DFT results

According to PBE0, In3AlSbAs3 (space group Cm) has a volume per atom of 28.4 Å³/atom. According to HSE06, Cu4Sn (space group #87) (+1.6% (001) biaxial strain) has a volume per atom of 13.9 Å³/atom. According to PBEsol, BeCdHgTe3 (space group #156) has a volume per atom of 30.1 Å³/atom. Experiment gives GeBr4 (P21/c) a volume of 34.68 Å³/atom (93 K, diffraction). According to PET-OMat-S+D3(BJ) (machine-learned potential), GeBr4 (space group #121) has a volume per atom of 35.2 Å³/atom. Experimentally, GaN (P63mc) has a volume of 11.52 Å³/atom (diffraction). According to PBEsol, GaN (space group #136) has a volume per atom of 11.9 Å³/atom. According to PBEsol, ScBiV2O8 (space group #119) has a volume per atom of 12.9 Å³/atom. According to PBEsol, CuHg2AlTe4 (space group I-4) has a volume per atom of 30.4 Å³/atom. At the PBEsol level, CdMoN2 (space group #186) shows a volume per atom of 11.7 Å³/atom.